Computed values

According to HSE06 hybrid DFT, a (001) slab of ordered Zr₀.₅Ti₀.₅O₂ (about 8 Å thick ({001} on the underlying tetragonal axes), with S for the outermost O) has an ionization potential of 7.46 eV.

According to HSE06@PBE, the (110) face of cubic CdS (space group F4̄3m, No. 216) (6.2 Å film) has an ionization potential of 6.51 eV. Experimentally, CdS (phase not stated) has an ionisation energy of 6.7 eV (single crystal, (110) face, 1x1 surface).

According to HSE06@PBE, a freestanding sheet of 3R-MoS₂ (3 layers) (remark: doubtful) has an ionization potential of 5.34 eV. As measured, MoS2 (2H monolayer, P63/mmc) has an ionisation energy of 6.02 eV (monolayer, UPS).

At the HSE06@PBE level, the (101̄0) face of wurtzite SiC (5.3 Å film, hydrogen-capped) shows an ionization potential of 5.68 eV.

At the HSE06@PBE level, the (100) surface of orthorhombic ZnGeN2 (space group Pna21) (13.8 Å film) shows an ionization potential of 6.43 eV.

According to DFT (PBEsol), the (11-20) surface of Y2ScAlO6 (space group P-6m2) (3.5 Å film) has an ionization potential of 5.92 eV.

At the DFT (PBE) level, the (0001) face of corundum-type In₂S₃ (11.9 Å film) shows an ionization potential of 6.75 eV.

According to DFT (PBE), the (112̄0) face of trigonal ordered Sn₀.₅Si₀.₅C (space group P3m1, No. 156) (8.4 Å film) has an ionization potential of 4.82 eV.

According to PBE+D3, a freestanding sheet of In₄Ga₂SeS₅ (remark: doubtful) has an ionization potential of 5.94 eV.

According to rVV10, a sheet of Sn3SiS8 (space group C2/m) (2 layers) has an ionization potential of 6.64 eV.

According to PBE0@PBE, the (100) face of orthorhombic ordered Cd₀.₅Zn₀.₅Te (space group Pmn2₁, No. 31) (9.0 Å film) has an ionization potential of 6.24 eV.

At the PBE+D3(BJ) level, a freestanding sheet of hexagonal GaSe (space group P6̄m2, No. 187) (1 layer) shows an ionization potential of 5.86 eV. Experiment gives GaSe (P-6m2) an ionisation energy of 5.4 eV (ultraviolet photoemission in ultrahigh vacuum).